First-principles data

With PBEsol, we obtain for Pb$_5$Se$_4$Te(100) [C2/m] (12.6 Å slab) a surface energy of 0.4 J/m².
With PBEsol, we obtain for AlNaSi [P4/nmm] (+0.75% biaxial strain in the (001) plane) a lattice constant a of 4.133 Å and a lattice constant c of 7.279 Å. In the lab, unstrained AlNaSi (P4/nmm) shows a = 4.119, c = 7.362 Å (polycrystal).
With PBE, we obtain for Hf incorporated on the Y sublattice in yttrium orthoaluminate [Imma] (1 out of 8) a theoretical widest gap near the Fermi level of 4.285 eV and a theoretical gap between filled and empty levels of 0.000 eV.
With PBE+D3(BJ), we obtain for a 2D slab of niobium diselenide [P6$_3$/mmc] (2 monolayers) a density of states within about 0.2 eV of the Fermi level of 0.892 states/eV per atom.
Calculations on Cr$_2$HfZr$_3$N$_6$ [P$\bar{6}$2m] with TPSS (remark: doubtful: it includes the strain energy of another functional's geometry) yield an energy of mixing from ZrHfN2 and ZrCrN2 in the P-6m2 structure of 1.419 meV/atom.
With PBEsol, we obtain for the (10-10) surface of Y2In [P63/mmc] (13.8 Å film) a mean distance to the nearest neighbour of 3.112 Å, a distance between the film's outermost nuclei of 12.23 Å and a shortest distance between two atoms of 2.968 Å.
Calculations on BaCaS$_2$(11$\bar{2}$0) [R$\bar{3}$m] (4.2 Å slab) with HSE06@PBE yield an ionization energy of 5.1 eV.
With PBE+D3(BJ), we obtain for rhombohedral AlBiO$_3$(11$\bar{2}$0) [R3c] (10.8 Å slab) an ionization energy of 5.7 eV.
With PBEsol, we obtain for ZnHgSSe(11$\bar{2}$0) [P3m1] (4.0 Å slab) a surface energy of 0.2 J/m².
Calculations on Sn$_2$SiGe$_3$N$_8$ [Pm] with PBEsol (remark: doubtful) yield a hole mass (harmonic mean over directions) of 3.550 m_e.
With SevenNet-0 (machine-learned potential), we obtain for anti-NiAs-type niobium nitride a volume of 11 Å³ per atom. Experimentally, it has a volume of 10.55 Å³/atom (diffraction).
Calculations on SbNbS$_4$ [P$\bar{6}$m2] with PBE+D3(BJ) yield an elastic constant C33 of 45.76 GPa and an elastic constant C44 of 3.88 GPa.
Calculations on a sheet of Mo3Te2Se4 with PBE0@PBE yield a theoretical band gap of 2.4 eV.
Calculations on NbTiGe$_4$(110) [F222] (6.6 Å slab) with PBE yield a mean distance to the nearest neighbour of 2.559 Å, a distance between the film's outermost nuclei of 6.266 Å and a shortest distance between two atoms of 2.514 Å.
With PBE, we obtain for rhodium [Fm$\bar{3}$m] a density of states within about 0.2 eV of the Fermi level of 1.363 states/eV per atom and a mean Fermi velocity of 5.887 10⁵ m/s.
Calculations on PdSeS [Pca21] with LDA (remark: doubtful) yield a density of states within about 0.4 eV of the Fermi level of 0.201 states/eV per atom.